At the DFT-PBEsol level, O on the N site (site 1 of 3) in Hf2Nb2CN3 (space group Pm, no. 6) ((001) biaxial strain ε = -0.75% ({0001} in hexagonal indices), 8.33% O substitution) shows a DOS near E_F (about ±0.4 eV) of 0.296 states/eV per atom.
At the DFT-PBEsol level, a sheet of Ti3ZrSe7Te shows a DOS near E_F (about ±0.4 eV) of 0.301 states/eV per atom.
At the DFT (LDA) level, neutral antisite Mo on the Ti sublattice in titanium molybdenum sulfide (TiMoS4) (space group P-6m2, no. 187) (24 atoms per supercell) shows a DOS near E_F (about ±0.4 eV) of 0.342 states/eV per atom.
According to DFT-PBEsol, a neutral N vacancy in eta-Hf3N2 (space group R-3m) (35-atom cell) has a DOS near E_F (about ±0.4 eV) of 0.421 states/eV per atom.
According to vdW-DF, CsKNO8Br (space group F222) (remark: doubtful: the average over energy may be far from the value at the Fermi level itself, and can even change the other way) has a DOS near E_F (about ±0.4 eV) of 0.631 states/eV per atom.
At the DFT (r2SCAN) level, Ta2W3Ge2Si8 (space group Fmm2) shows a DOS near E_F (about ±0.4 eV) of 0.237 states/eV per atom.
According to PBE+D3(BJ), Hg on the In site in InBP2 (space group R3m, no. 160) (substituted fraction x = 1/7) has a DOS near E_F (about ±0.4 eV) of 0.144 states/eV per atom.
According to DFT-PBEsol, cesium manganese phosphide (CsMn2P2) (space group I4/mmm, no. 139) has a DOS near E_F (about ±0.4 eV) of 0.695 states/eV per atom, a spin polarization P close to the Fermi level of -62.35 % and a maximum local spin moment of 1.776 μB. Measurements on it find an ordered moment of 2.94 μB (for Mn, at 3.5 K, by neutron diffraction, on a powder).
At the DFT-PBE level, Ga substituting for Li (site 2 of 2) in Li4BaNaSi2 (space group Pmm2) (25% Ga) shows a DOS near E_F (about ±0.4 eV) of 0.285 states/eV per atom.
According to DFT-PBEsol, FeCu5PtNi intermetallic (space group Amm2, no. 38) has a DOS near E_F (about ±0.4 eV) of 0.660 states/eV per atom, a spin polarization P close to the Fermi level of -48.83 %, a maximum local spin moment of 2.833 μB and a mixing energy relative to Fe6PtNi and Cu6PtNi in the P-6m2 structure of 33.13 meV per atom.
According to DFT (r2SCAN), HfZrCN (space group R3m, no. 160) has a DOS near E_F (about ±0.4 eV) of 0.220 states/eV per atom.
According to DFT-PBE, the neutral Mg self-interstitial in barium magnesium silicide (BaMg4Si3) (space group P4/mmm, no. 123) (32 atoms per supercell) has a DOS near E_F (about ±0.4 eV) of 0.224 states/eV per atom.
At the LAK level, Pb on the In site (site 3 of 3) in In7Bi intermetallic (space group P-6m2, no. 187) (7.14% Pb-doped) (remark: doubtful: the k-mesh, or the interpolation on it, may be too coarse) shows a DOS near E_F (about ±0.4 eV) of 0.423 states/eV per atom.
According to DFT-PBE, potassium manganese arsenide (KMn2As2) (space group I4/mmm, no. 139) (remark: doubtful) has a DOS near E_F (about ±0.4 eV) of 0.572 states/eV per atom.
According to RPBE, Pd6Si2Ge (space group P-6, no. 174) has a DOS near E_F (about ±0.4 eV) of 0.223 states/eV per atom.
According to DFT (LDA), Ni has a DOS near E_F (about ±0.4 eV) of 1.593 states/eV per atom, a spin polarization P close to the Fermi level of -60.04 % and a maximum local spin moment of 0.636 μB. In experiments on it, the ordered moment is 0.62 μB (for Ni, neutron scattering).